## Rh3FeZn2O8 (space group R-3m)
r2SCAN+U results
phonon cutoff frequency: 647 1/cm
first moment of the normalized phonon density of states: 375 1/cm
Debye characteristic temperature from the first moment of the phonon spectrum: 720 K
widest phononic band gap: 11 1/cm
vibrational energy at 0 K: 69.8 meV per atom
specific heat at constant volume at 298 K: 0.419 J/g·K

## Pd3Ca2Ge (space group R-3m), holes
r2SCAN + SOC results
remark: The undoped crystal's own electrons and holes change the coefficient by 10 μV/K or more up to 10²¹ per cm³ at 300 K, up to 10²¹ at 600 K and up to 10²¹ at 900 K, and the second set's often at heavier doping and lower temperature too. Those values, of which some even have their sign reversed, hang on the overlap, and on giving electrons and holes the same relaxation time
thermopower S with 1e+18 carriers/cm³ at 300 K: -8 μV/K
thermopower S with 1e+19 carriers/cm³ at 300 K: -8 μV/K
thermopower S with 1e+20 carriers/cm³ at 300 K: -8 μV/K
thermopower S with 1e+21 carriers/cm³ at 300 K: -5 μV/K

## InLiS2 (space group Pna21)
r2SCAN meta-GGA results
average volume per atom: 22.9 Å3/atom
experimental value: volume 22.43 Å³/atom (diffraction)

## Ba3NaSbO6 (space group R-3c), at a temperature of 300 K
r2SCAN meta-GGA results
upper cut-off frequency enclosing 50% of the integrated spectral thermal conductivity κ(ω): 46 1/cm
upper cut-off frequency enclosing 90% of the integrated spectral thermal conductivity κ(ω): 141 1/cm